| formula | space group | lab value | theory | remark | result |
|---|---|---|---|---|---|
| AsB₄P₃ | P-43m | - | the RPA on formation and cohesion (on r2SCAN's orbitals) | - | formation energy in the random phase approximation -0.41 eV/atom; RPA cohesive energy 4.81 eV/atom |
| CuRuZn₂ | Cmcm | - | the RPA on formation and cohesion (on r2SCAN's orbitals) | - | formation energy in the random phase approximation -0.08 eV/atom; RPA cohesive energy 3.09 eV/atom |
| alpha-lanthanum metaborate | - | - | the RPA on formation and cohesion (on r2SCAN's orbitals) | - | formation energy in the random phase approximation -2.99 eV/atom |
| vanadium dioxyfluoride | Cc | - | the RPA on formation and cohesion (on r2SCAN's orbitals) | - | formation energy in the random phase approximation -2.42 eV/atom |
| spinel magnesium thioaluminate | - | - | the RPA on formation and cohesion (on r2SCAN's orbitals) | - | formation energy in the random phase approximation -1.49 eV/atom; RPA cohesive energy 4.16 eV/atom |
| magnesium acetylide | P4₂/mnm | formation enthalpy 87.864 kJ/mol (298 K) | the RPA on formation and cohesion (on r2SCAN's orbitals) | - | formation energy in the random phase approximation 0.18 eV/atom; RPA cohesive energy 5.01 eV/atom |
| AsRuV | F-43m | - | the RPA on formation and cohesion (on r2SCAN's orbitals) | from grey As | formation energy in the random phase approximation -0.39 eV/atom |
| rock-salt lithium bromide | Fm-3m | formation enthalpy -350 kJ/mol (cubic), cohesive energy 149.7 kcal/mol (298 K) | the RPA on formation and cohesion (on r2SCAN's orbitals) | - | formation energy in the random phase approximation -1.78 eV/atom; RPA cohesive energy 3.08 eV/atom |
| damiaoite (In₂Pt) | - | - | the RPA on formation and cohesion (on r2SCAN's orbitals) | - | formation energy in the random phase approximation -0.54 eV/atom; RPA cohesive energy 4.05 eV/atom |
| chromium diboride | P6₃/mmc | CrB2 (hexagonal, P6/mmm): formation enthalpy -30 kcal/mol | the RPA on formation and cohesion (on r2SCAN's orbitals) | - | formation energy in the random phase approximation -0.24 eV/atom; RPA cohesive energy 5.17 eV/atom |
| marcasite-type iron diselenide | Pnnm | formation enthalpy -109 kJ/mol (give or take 0.052, at 298 K) | the RPA on formation and cohesion (on r2SCAN's orbitals) | - | formation energy in the random phase approximation -0.42 eV/atom; RPA cohesive energy 3.41 eV/atom |
| cubic Ca2Sn | Fm-3m | - | the RPA on formation and cohesion (on r2SCAN's orbitals) | from white Sn | formation energy in the random phase approximation -0.71 eV/atom |
| Br₂Mg₂Se | R-3m | - | the RPA on formation and cohesion (on r2SCAN's orbitals) | - | formation energy in the random phase approximation -1.68 eV/atom; RPA cohesive energy 3.17 eV/atom |
| strontia | P6₃/mmc | SrO (Fm-3m): formation enthalpy -592 kJ/mol (298 K, Kubaschewski thermochemical tables), cohesive energy 5.2 eV per atom (atomization enthalpy at 298 K, from measured heats, thermochemical cycle) | the RPA on formation and cohesion (on r2SCAN's orbitals) | - | formation energy in the random phase approximation -2.93 eV/atom; RPA cohesive energy 4.92 eV/atom |
| scheelite-type calcium molybdate | - | formation enthalpy -1545 kJ/mol (298.15 K, solution calorimetry and solubility) | the RPA on formation and cohesion (on r2SCAN's orbitals) | - | formation energy in the random phase approximation -2.63 eV/atom; RPA cohesive energy 5.58 eV/atom |
| silicon dioxide | I-42d | SiO2 (P3121): formation enthalpy -910.9 kJ/mol (298 K, Kubaschewski thermochemical tables); SiO2 (phase not stated): cohesive energy 6.43 eV per atom (heats of formation) | the RPA on formation and cohesion (on r2SCAN's orbitals) | - | formation energy in the random phase approximation -3.04 eV/atom; RPA cohesive energy 6.17 eV/atom |
| HfTiPd6 | Fm-3m | - | the RPA on formation and cohesion (on r2SCAN's orbitals) | from hcp Ti | formation energy in the random phase approximation -0.81 eV/atom |
| In₄LaY | Imm2 | - | the RPA on formation and cohesion (on r2SCAN's orbitals) | from fcc In | formation energy in the random phase approximation -0.54 eV/atom |
| VMnB2 | Amm2 | - | the RPA on formation and cohesion (on r2SCAN's orbitals) | from α-Mn | formation energy in the random phase approximation -0.59 eV/atom |
| F₆PtSr | R-3m | - | the RPA on formation and cohesion (on r2SCAN's orbitals) | - | formation energy in the random phase approximation -2.46 eV/atom; RPA cohesive energy 3.90 eV/atom |
| BC₂Sr | P2₁/c | - | the RPA on formation and cohesion (on r2SCAN's orbitals) | - | formation energy in the random phase approximation -0.31 eV/atom; RPA cohesive energy 5.64 eV/atom |
| Be₂Ni | I4/mmm | - | the RPA on formation and cohesion (on r2SCAN's orbitals) | - | formation energy in the random phase approximation -0.29 eV/atom; RPA cohesive energy 3.83 eV/atom |
| half-Heusler PtSbSc | F-43m | - | the RPA on formation and cohesion (on r2SCAN's orbitals) | - | formation energy in the random phase approximation -1.24 eV/atom; RPA cohesive energy 5.32 eV/atom |
| cobalt phosphoselenide | Pmn2₁ | - | the RPA on formation and cohesion (on r2SCAN's orbitals) | from ferromagnetic hcp Co | formation energy in the random phase approximation -0.47 eV/atom |
| NZr₃ | P6₃22 | - | the RPA on formation and cohesion (on r2SCAN's orbitals) | from hcp Zr | formation energy in the random phase approximation -0.97 eV/atom |
| Pd₂S₁₅Sn₂ | P1 | - | the RPA on formation and cohesion (on r2SCAN's orbitals) | from white Sn | formation energy in the random phase approximation -0.22 eV/atom |
| N₃Sc₂Ta | P6₃/mmc | - | the RPA on formation and cohesion (on r2SCAN's orbitals) | - | formation energy in the random phase approximation -1.88 eV/atom; RPA cohesive energy 6.92 eV/atom |
| H₃IrSc | Cmcm | - | the RPA on formation and cohesion (on r2SCAN's orbitals) | - | formation energy in the random phase approximation -0.54 eV/atom; RPA cohesive energy 4.17 eV/atom |
| N₄NiTh₄ | I4/mmm | - | the RPA on formation and cohesion (on r2SCAN's orbitals) | - | formation energy in the random phase approximation -1.32 eV/atom |
| 1T-ZrS2 | P-3m1 | formation enthalpy -576.9 kJ/mol (at 298 K) | the RPA on formation and cohesion (on r2SCAN's orbitals) | from hcp Zr | formation energy in the random phase approximation -1.73 eV/atom |
| BeCN₂ | Pbcm | - | the RPA on formation and cohesion (on r2SCAN's orbitals) | - | formation energy in the random phase approximation -0.50 eV/atom; RPA cohesive energy 5.46 eV/atom |
| Be₉Mo₂Ti | R-3m | - | the RPA on formation and cohesion (on r2SCAN's orbitals) | from hcp Ti | formation energy in the random phase approximation -0.27 eV/atom |